alpha-TeO2: calculated and measured properties

C44. Calculations give 30.65 GPa with GGA-PBEsol, 26.6 GPa with r²SCAN and 29.68 GPa with MACE-MPA-0 (machine-learned potential). In the lab it is 27 GPa (paratellurite, single crystal).

Static dielectric constant. Calculations give 24.5 with GGA-PBE, 21.18 with r²SCAN, 18.3 with r²SCAN0, 21.5 with r²SCAN+D4, 21.9 with r²SCAN+rVV10, 19.3 with HSE, 19.9 with r²SCANh, 26.25 with GGA-PBEsol, 19.6 with PBE0, 25.2 with BLYP, 26 with PBE+D3, 27 with LDA, 20.8 with B3LYP and 23.8 with RPBE. Measurements give 23.4 (single crystal, 298 K).

Poisson's ratio. Calculations give 0.231 with GGA-PBEsol, 0.28 with r²SCAN and 0.223 with MACE-MPA-0 (machine-learned potential). In the lab it is 0.33, 0.31 (tetragonal, 298 K, Hill average from single-crystal constants, ultrasonic pulse) and 0.314 (tetragonal, 298 K, Hill average from single-crystal constants, ultrasonic pulse).

Mean speed of sound. Calculations give 2.07 km/s with r²SCAN. Measurements give 1.907 km/s (single crystal, 303 K).

C66. Calculations give 60.6 GPa with r²SCAN. Measurements give 72.9 GPa (single crystal, resonant ultrasound down to 10 K), 66.8 GPa (paratellurite, single crystal, 293 K), 66.14 GPa (tetragonal, single crystal, 298 K) and 65.9 GPa (tetragonal, single crystal, 298 K).

Shear modulus. Calculations give 29.04 GPa with GGA-PBEsol, 20 GPa with r²SCAN, 26 GPa with HSE and 23.7 GPa with MACE-MPA-0 (machine-learned potential). In the lab it is 18.99 GPa (tetragonal, 298 K, Hill average from single-crystal constants, ultrasonic pulse), 19 GPa (paratellurite, 298 K, isotropic average), 20.4 GPa (paratellurite, 298 K, isotropic average) and 20.42 GPa (tetragonal, 293 K, Hill average from single-crystal constants, ultrasonic pulse).